crystal	symmetry	case	functional	remark	maximum zone-center phonon frequency (no LO-TO splitting) [1/cm]	lab value
WPtS2Se2	Imm2	-	MACE-MPA-0 (machine-learned potential)	without LO-TO splitting	353	-
GeSiAs2Cl2	C2	-	PBE+D3	without LO-TO splitting	491	-
CuAlTe₂	P3m1	+1% biaxial strain in (0001), no Poisson relaxation	PET-MAD-S 1.6+D3(BJ) (machine-learned potential)	without LO-TO splitting	373	-
MgZnSe₂	R3̄m	at 1.5 GPa	PBE	without LO-TO splitting	267	-
α-CsCl	-	at 1.5 GPa	PBEsol	without LO-TO splitting	114	CsCl (Pm-3m): highest zone-centre phonon = 101 cm⁻¹ (film, far-infrared transmission)
Pb₂Zn₂TeSe₃	Fmm2	-	PBE	without LO-TO splitting	184	-
ZrSiC₂	P3m1	-	PET-OMat-S (machine-learned potential)	without LO-TO splitting	781	-
PbTe	P63/mmc	-4.5% biaxial strain in the (0001) plane	CHGNet 0.3.0 (machine-learned potential)	without LO-TO splitting	79	unstrained PbTe (rocksalt, Fm-3m): highest zone-centre phonon = 25.81 cm⁻¹ (single crystal, 100 K, inelastic neutron scattering)
InB₂N₂P	P3m1	-	PET-OMAD-S (machine-learned potential)	without LO-TO splitting	964	-
PbZrO3	P4mm	-	PBEsol	without LO-TO splitting	551	-
diamond (C)	-	biaxial ε_∥ = +1%, (001) plane	PBEsol+D3(BJ)	without LO-TO splitting	1304	unstrained C (diamond, Fd-3m): highest zone-centre phonon = 1332 cm⁻¹ (single crystal, T2g, Raman)
YbMnO₂	R3̄m	-	PET-OMat-S (machine-learned potential)	not the ground state; without LO-TO splitting	335	-
CdMg6Se2Te5	R3m	-	MACE-MPA-0 (machine-learned potential)	without LO-TO splitting	283	-
WMoS₂Se₂	P6̄m2	-	PBE+D3(BJ)	without LO-TO splitting	455	-
Pb₂TiSnO₆	I4mm	-	MACE-MPA-0 (machine-learned potential)	without LO-TO splitting	777	-
β-Sn₃N₄	P6₃/m	-	PBE	doubtful; without LO-TO splitting	729	-
HfZrO₄	P4̄m2	at 12 GPa	MS2	without LO-TO splitting	705	-
BiAl₃O₆	R3	-	LDA	without LO-TO splitting	748	-
BSbO₄	I4₁/amd	-	PBEsol	without LO-TO splitting	965	-
GaAlAs2	P3m1	-	PBEsol	without LO-TO splitting	356	-
InLiO	P4/mmm	biaxial ε_∥ = +0.5%, (001) plane	PBEsol	without LO-TO splitting	367	-
GaAsP2Te6	R3	-	rVV10	without LO-TO splitting	363	-
InS	P-6m2	-	PBE+D3(BJ)	without LO-TO splitting	289	InS (Pnnm): highest zone-centre phonon = 317.6 cm⁻¹ (single crystal, 300 K, Raman scattering)
CaMgGeSe₃	P6̄	-	PET-OMat-S (machine-learned potential)	without LO-TO splitting	204	-